Simulation summary

## rock-salt ZrN (space group Fm-3m), +0.75% uniaxial strain along [001]
optB88-vdW results
minimum optical phonon frequency ω$_{min}$ at the Γ point (imaginary modes negative): 458.2 cm⁻¹

## ScInAl$_2$O$_6$ (space group R3, No. 146), (10$\bar{1}$0)-plane biaxial strain: -1%
SevenNet-0 (machine-learned potential) results
energy relative to the unstrained structure: 1.851 meV/atom
average of the two in-plane principal stresses (tension taken as positive): -2.904 GPa

## spinel CuV$_2$S$_4$, under an applied pressure of 6 GPa
HSEsol results
magnetization M: 0.4 μB/atom

## WMoS$_4$, 2D sheet, uniaxial strain of +1.6% parallel to the shortest primitive vector
DFT-PBEsol results
energy relative to the unstrained structure: 3.057 meV/atom
σ$_{2D}$ (uniaxial, tensile positive): 2.103 N/m

## Li$_6$In$_5$Al (space group P3m1, No. 156), under an applied pressure of 10 GPa
DFT-PBE results
average DOS within approximately ±0.4 eV of the Fermi level: 0.143 states/eV per atom

## PdTaNbS$_6$, 2D sheet, biaxial in-plane strain ε = +4%
r2SCAN+rVV10 results
IP: 5.8 eV

## rock-salt HfN (space group Fm$\bar{3}$m, No. 225)
DFT-PBE results
atomic volume: 12 Å3/atom
expt.: volume = 11.53 Å³/atom (diffraction)

## BaTiO3 (space group Amm2)
DFT-PBEsol results
minimum optical phonon frequency ω$_{min}$ at the Γ point (imaginary modes negative): -73.70 cm⁻¹
mean electronic dielectric constant ε$_∞$: 6.135
static refractive index n(0) averaged over directions: 2.477
expt.: refractive index = 2.395 (orthorhombic, at 589 nm, least principal value); BaTiO3 (P4mm): electronic permittivity = 5.8 (square of refractive index)